DFT results

| crystal | space group | case | measured | theory | remark | result |
|---|---|---|---|---|---|---|
| C2H8N2 | P21/c | - | volume 6.74 Å³/atom (296 K, diffraction) | r²SCAN+D3(BJ) | - | volume per atom 7 Å³/atom |
| monoclinic yttrium oxide | C2/m | +4.5% equibiaxial strain in (010), other strain components zero | unstrained Y2O3 (Ia-3): band gap 5.6 eV (approximate value) | DFT-HSE06 | - | theoretical energy gap 5.4 eV |
| Fe2Pd6Au | Fmmm | no spin | - | DFT (LDA) | doubtful: it includes the strain energy of another functional's geometry | energy difference E − E(FM start) 789.4 meV per Fe atom |
| MgMnSe2 | P4/mmm | - | - | DFT-PBEsol | not the ground state | lattice parameter a 3.794 angstrom; unit cell dimension c 16.21 angstrom; calculated density 5.063 g/cm3; mean nearest-neighbour distance 2.670 angstrom; shortest Mn–neighbor distance in the first coordination shell 2.657 angstrom; distance from manganese to the furthest atom in its first coordination sphere 2.687 angstrom |